[PBE] antifluorite Be2C: enthalpy of formation = -0.23 eV per atom [expt.: formation enthalpy -117.2 kJ/mol, or -0.4049 eV/atom (298 K)]
[PBEsol] CsSbS2 (space group P2_1/c): enthalpy of formation = -0.75 eV per atom
[vdW-DF3-opt2] InNaTe2 (space group I4/mcm): enthalpy of formation = -0.56 eV per atom
[BLYP] Y2Fe14B (space group P42/mnm): enthalpy of formation = -0.14 eV per atom
[BEEF-vdW, with its ensemble's spread] InI (space group Cmcm): enthalpy of formation = -0.56 eV per atom [expt.: formation enthalpy -27.8 kcal/mol (298 K)]
[MACE-MPA-0 (a learned potential that was trained on PBE), at its own relaxed structure and not DFT's] Al2MgO4 spinel (space group Fd-3m): enthalpy of formation = -2.93 eV per atom [expt.: formation enthalpy -2306.2 kJ/mol (298 K)]
[PBE] Th3Si2 (space group P4/mbm): enthalpy of formation = -0.67 eV per atom [expt.: formation enthalpy -279.6 kJ/mol (298 K)]
[SCAN] orthorhombic SnSe (space group Pnma): enthalpy of formation = -0.41 eV per atom [expt.: formation enthalpy -94.1 kJ/mol, or -0.488 eV/atom (298 K)]
[PET-OMATPES (a learned potential that was trained on r2SCAN), at its own relaxed structure and not DFT's] cubic La2O3 (space group Ia-3): enthalpy of formation = -3.71 eV per atom [expt.: La2O3 (P-3m1): formation enthalpy -428.5 kcal/mol (298 K)]
[revPBE+D3] pyrite-type NiS2 (remark: D3 may have made this false): enthalpy of formation = -0.42 eV per atom [expt.: formation enthalpy -131.4 kJ/mol (298 K)]
[PBEsol] Ga4Pb4GeS12 (space group P-42_1c): enthalpy of formation = -0.61 eV per atom
[BLYP] Zr2La2O7 (space group Fd-3m): enthalpy of formation = -3.67 eV per atom [expt.: formation enthalpy -4102 kJ/mol (powder, 298 K, high-temperature oxide melt drop solution calorimetry)]